DFT results

AlB2-type scandium diboride, +1.6% biaxial strain in the (0001) plane
functional: TM
DOS near EF (about ±0.2 eV): 0.297 states/eV per atom
Fermi-surface average of vF: 6.133 10⁵ m/s
energy relative to the unstrained structure: 8.071 meV atom⁻¹
half-trace of the in-plane stress tensor (compression negative): 8.246 GPa

hexagonal Ag1 Cu6 In1 [P6̄m2, hexagonal]
functional: DFT-LDA
DOS near EF (about ±0.2 eV): 0.230 states/eV per atom

monoclinic Nb1 Se4 Zr1 [P2/m, monoclinic]
functional: DFT-LDA
DOS near EF (about ±0.2 eV): 0.465 states/eV per atom

cubic Cd1 Fe1 Rh1 Sc1 [F4̄3m, cubic]
functional: r2SCAN+rVV10
DOS near EF (about ±0.2 eV): 1.387 states/eV per atom
Fermi-surface average of vF: 1.838 10⁵ m/s
spin polarization ratio near the Fermi energy: -64.81 %
maximum local spin moment: 2.944 Bohr magnetons

rhombohedral C3 Si1 Sn1 [R3̄m, rhombohedral], on the lattice of GeSiC3
functional: HSE06 hybrid DFT
DOS near EF (about ±0.2 eV): 0.089 states/eV per atom

hexagonal Co1 Mo1 Si1 [P6̄2m, hexagonal], on the lattice of TiCoSi
functional: SCAN
remark: doubtful: the average over energy may be far from the value at the Fermi level itself, and can even change the other way
DOS near EF (about ±0.2 eV): 0.916 states/eV per atom

orthorhombic Co2 Mo1 Ta1 W2 [Fmm2, orthorhombic]
functional: GGA-PBEsol
DOS near EF (about ±0.2 eV): 0.937 states/eV per atom
polycrystalline shear modulus in the Voigt-Reuss-Hill approximation: 138.0 GPa
E_Hill: 357.7 GPa
Drude plasma energy ħω_p averaged over directions: 3.306 eV
directionally averaged resistivity–mean free path product: 12.74 10⁻¹⁶ Ω m²
Poisson's ratio (Voigt–Reuss–Hill average): 0.296

tetragonal B1 Cu2 Ni1 Sc1 [P4/mmm, tetragonal], on the lattice of ScIr2NiB
functional: DFT-LDA
DOS near EF (about ±0.2 eV): 0.559 states/eV per atom
maximum local spin moment: 0.000 Bohr magnetons

tetragonal Al1 Ni2 Y1 [P4/mmm, tetragonal]
functional: r2SCAN meta-GGA
DOS near EF (about ±0.2 eV): 0.582 states/eV per atom
Fermi-surface average of vF: 4.819 10⁵ m/s
Drude plasma energy ħω_p averaged over directions: 5.532 eV
ab-plane unscreened plasma frequency: 5.413 eV
c-axis unscreened plasma energy: 5.763 eV
directionally averaged resistivity–mean free path product: 9.184 10⁻¹⁶ Ω m²

tetragonal Au2 Cu1 [I4/mmm, tetragonal]
functional: DFT-LDA
DOS near EF (about ±0.2 eV): 0.295 states/eV per atom
Fermi-surface average of vF: 10.79 10⁵ m/s

Ta2Ti4C3 [P3m1]
functional: r2SCAN meta-GGA
DOS near EF (about ±0.2 eV): 0.891 states/eV per atom

MoIn4 [Im-3m]
functional: DFT-LDA
DOS near EF (about ±0.2 eV): 0.102 states/eV per atom

cubic Cu1 Pd7 [Fm3̄m, cubic]
functional: DFT-LDA
DOS near EF (about ±0.2 eV): 1.437 states/eV per atom

AlB2-type chromium diboride [P6/mmm, hexagonal], +0.75% biaxial strain in the (11-20) plane
functional: vdW-DF2
DOS near EF (about ±0.2 eV): 0.649 states/eV per atom
Fermi-surface average of vF: 2.966 10⁵ m/s
spin polarization ratio near the Fermi energy: 52.78 %
maximum local spin moment: 1.729 Bohr magnetons
experiment: CrB2 (P6/mmm): ordered moment 0.5 μB (for Cr, in a cycloidal order, by neutron scattering, on a very thin sample)

hexagonal B4 Y1 Zr1 [P6/mmm, hexagonal]
functional: HSE06 hybrid DFT
DOS near EF (about ±0.2 eV): 0.192 states/eV per atom
polycrystalline shear modulus in the Voigt-Reuss-Hill approximation: 215.5 GPa
E_Hill: 480.5 GPa
c11: 512.3 GPa
c12: 38.26 GPa
c13: 88.65 GPa

rhombohedral Al2 As2 Ba1 [R3̄m, rhombohedral], on the lattice of BaGa2As2
functional: GGA-PBEsol
DOS near EF (about ±0.2 eV): 0.107 states/eV per atom

tetragonal Al3 Ru2 [I4/mmm, tetragonal], -1.5% biaxial strain in the (110) plane
functional: OFR2
DOS near EF (about ±0.2 eV): 0.256 states/eV per atom
energy relative to the unstrained structure: 8.457 meV atom⁻¹
half-trace of the in-plane stress tensor (compression negative): -6.599 GPa

Sn2GeSi [Pmm2], +1.5% biaxial strain in the (001) plane
functional: r2SCAN meta-GGA
DOS near EF (about ±0.2 eV): 0.039 states/eV per atom
energy relative to the unstrained structure: 3.805 meV atom⁻¹
half-trace of the in-plane stress tensor (compression negative): 1.422 GPa

orthorhombic Au1 Cd1 Sr2 [Amm2, orthorhombic]
functional: r2SCAN+SOC
DOS near EF (about ±0.2 eV): 0.657 states/eV per atom
Fermi-surface average of vF: 4.187 10⁵ m/s

cubic Co1 Ga1 Ni2 [F4̄3m, cubic]
functional: OFR2
DOS near EF (about ±0.2 eV): 1.253 states/eV per atom
Fermi-surface average of vF: 2.334 10⁵ m/s
spin polarization ratio near the Fermi energy: -65.25 %
maximum local spin moment: 1.403 Bohr magnetons

trigonal C1 N3 Ti4 [P3̄m1, trigonal]
functional: DFT-LDA
DOS near EF (about ±0.2 eV): 0.355 states/eV per atom

TaRh2Cu [Fm-3m]
functional: r2SCAN-L
DOS near EF (about ±0.2 eV): 0.273 states/eV per atom
Fermi-surface average of vF: 4.550 10⁵ m/s

BaPdAlIn [R3m], on the lattice of BaPdZnIn
functional: HSE06 hybrid DFT
DOS near EF (about ±0.2 eV): 0.641 states/eV per atom
Fermi-surface average of vF: 4.471 10⁵ m/s

Er2SbSe [R-3m]
functional: r2SCAN meta-GGA
DOS near EF (about ±0.2 eV): 2.604 states/eV per atom
Fermi-surface average of vF: 0.389 10⁵ m/s
spin polarization ratio near the Fermi energy: -97.16 %
maximum local spin moment: 2.529 Bohr magnetons